Computed values

When orthorhombic Ga$_{2}$B$_{3}$As$_{3}$Sb$_{2}$ (Imm2, no. 44) (at a pressure of 16 GPa) is calculated with GGA-PBEsol (remark: without LO-TO splitting), the highest zone-center phonon frequency is 684 cm⁻¹. We ran PBEsol+D3(BJ) on La3AlO (Pm-3m) (+1.12% shear strain between [110] and [001]) and found that its density of states within about 0.2 eV of the Fermi level is 0.566 states/eV per atom, its energy relative to the unstrained cell is 0.365 meV/atom and its shear stress is 0.424 GPa. We ran PET-OMAD-S (machine-learned potential) on tetragonal SrCa₂AuN (strontium calcium gold nitride) (#123) and found that its lowest optical phonon at the zone centre (negative if imaginary) is 31.27 cm⁻¹. When cubic vanadium aluminum germanide V$_{6}$AlGe (Pm-3, no. 200) is calculated with HSE06 hybrid DFT, the density of states within about 0.2 eV of the Fermi level is 0.714 states/eV per atom, the spin polarisation near the Fermi level is -49.47 % and the largest spin moment on one atom is 0.342 μB. We ran DD-RSH-CAM on orthorhombic Al$_{4}$AsSb$_{3}$ (Amm2, no. 38) (at a pressure of 1 GPa) and found that its theoretical band gap is 1.07 eV. We ran GGA-PBEsol on rhombohedral HfNbSiN (R3m, no. 160) and found that its bulk modulus is 192 GPa. When ScLaCuGa (F-43m) is calculated with PET-MAD-S 1.6 (machine-learned potential), the formation energy is -0.35 eV per atom. We ran GGA-PBEsol on La3In2Ge (P-3m1) (remark: without LO-TO splitting) and found that its highest zone-center phonon frequency is 146 cm⁻¹. When hexagonal scandium sulfide Sc$_{2}$S (P6$_{3}$/mmc, no. 194) is calculated with WC, the density of states within about 0.2 eV of the Fermi level is 1.670 states/eV per atom. We ran DFT-LDA on YNiAl2 (Cmcm) and found that its volume is 16.9 Å³ per atom. We ran r2SCAN+SOC on tetragonal intermetallic CdLaZnIn₂ (#119) and found that its formation energy is -0.43 eV per atom. When trigonal strontium lanthanum iron oxide Sr$_{2}$LaFe$_{3}$O$_{9}$ (P-3m1, no. 164) is calculated with HSE06 hybrid DFT, the density of states within about 0.4 eV of the Fermi level is 0.082 states/eV per atom, the spin polarisation near the Fermi level is 99.99 % and the largest spin moment on one atom is 3.840 μB. Measurements on Sr2LaFe3O9 (P-3c1) find an ordered moment of 3.28 μB (for Fe, 5 K, neutron powder diffraction).